According to DFT-LDA, cubic Ta-Ag compound TaAg₃ (Pm3̄m) has a V/N of 16.6 Å^3/atom.

At the GGA-PBE level, monoclinic scandium lutetium fluoride ScLuF₆ (P2/m) shows a lowest q = 0 optical phonon frequency ν_opt (minus sign if imaginary) of -79.70 1/cm.

At the GGA-PBEsol level, Ni3Cu3In2 (Pmm2) shows a formation enthalpy of -0.07 eV per atom.

At the SevenNet-0 (machine-learned potential) level, hcp Ni (P63/mmc) (at 4.5 GPa) shows a V/N of 10.6 Å^3/atom. Experiment gives Ni (Fm-3m) at ambient pressure a volume of 10.94 Å³/atom (293 K, diffraction).

According to GGA-PBE, trigonal gallium aluminum nitride GaAlN₂ (P3m1) (-1.5% biaxial strain in the (0001) plane) has a V/N of 10.9 Å^3/atom.

At the MACE-MPA-0 (machine-learned potential) level, orthorhombic AgCuAs₂S₂ (Pmn2₁) (+0.5% biaxial strain in the (001) plane) shows an energy relative to the unstrained structure of 0.157 meV/atom and a mean in-plane stress (negative in compression) of 0.225 GPa.

At the PBE+D3(BJ) level, 1T-TaSe₂ (at 2 GPa) (remark: without LO-TO splitting) shows a top zone-centre optical mode of 273 1/cm.

According to rev-vdW-DF2, trigonal nickel chloride NiCl₂ (P3̄m1) (at 3 GPa) has a V/N of 17.9 Å^3/atom. When NiCl2 (R-3m) at ambient pressure is measured, the volume is 20.31 Å³/atom (diffraction).

At the GFN1-xTB (tight binding) level, monoclinic Si₄Ge₃Sn (Cm) (+2.4% uniaxial strain along [010]) shows a V/N of 24.0 Å^3/atom.

According to SevenNet-0 (machine-learned potential), rhombohedral CaSrNF (R3m) (remark: without LO-TO splitting) has a top zone-centre optical mode of 419 1/cm.

According to DFT-LDA, tetragonal Ni-Au compound Ni₅Au₃ (I4/mmm) (-3% biaxial strain in the (110) plane, other dimensions held) has a total magnetic moment per atom of 0.23 μ_B/atom.

At the GGA-PBEsol level, SnGe3O8 (C2) shows a mean distance between the germanium site and the 4 closest atoms of 1.758 angstrom.